Compound & Symmetry & System & Functional & Theoretical band gap E$_{g}$ [eV] & experimental value \\
\hline
SiS2-type BeCl$_{2}$ & - & - & GW (G0W0 from PBE) & 9.21 & - \\
Rb$_{3}$TiF$_{7}$ & P4/mbm, #127 & on the lattice of Cs3TiF7 & PBE & 3.19 & - \\
SrSnTi$_{2}$O$_{6}$ & P4/mmm, #123 & on the lattice of SrSnZr2O6 & PBE & 1.52 & - \\
YGaAl2N4 & Pmmm & on the lattice of YScAl2N4 & HSE03 & 2.42 & - \\
ferroelectric LiTaO$_{3}$ & R3c, #161 & -0.5% uniaxial strain along [11-20] & PBE0@PBE & 6.32 & unstrained LiTaO3 (R3c): band gap 4.8 eV (powder, UV-vis diffuse reflectance) \\
ScInN$_{2}$ & R-3m, #166 & - & GW (G0W0 from PBE) & 2.95 & - \\
CdSeMoO$_{6}$ & - & two-dimensional structure & r²SCAN & 3.77 & - \\
WSTe & - & two-dimensional structure, +1% biaxial strain in its plane & PBE0@PBE & 2.16 & - \\
GeHfN$_{2}$ & R-3m, #166 & - & GW (G0W0 from PBEsol) & 0.51 & - \\
GaTe & - & two-dimensional structure, -2.4% biaxial strain in its plane & PBEsol & 1.42 & - \\
Co$_{3}$Si & P6$_{3}$/mmc, #194 & spins alternating (0001) planes & optB88-vdW & 0.00 & Co3Si (phase not stated): band gap 0 eV (metallic, no gap) \\
LiBaP & P-62m, #189 & - & HSE06@PBE & 1.46 & - \\
WMoSe$_{2}$Te$_{2}$ & P3m1, #156 & +2.25% biaxial strain in the (0001) plane, other dimensions held & r²SCAN & 0.68 & - \\
Ni$_{2}$Cu$_{3}$ & C2/m, #12 & +2% biaxial strain in the (001) plane, other dimensions held & PBE & 0.00 & - \\
B$_{2}$NP & P3m1, #156 & - & B3PW91 & 1.61 & - \\
GaAlB$_{2}$N$_{4}$ & P3m1, #156 & at 8 GPa & r²SCAN+rVV10 & 0.00 & - \\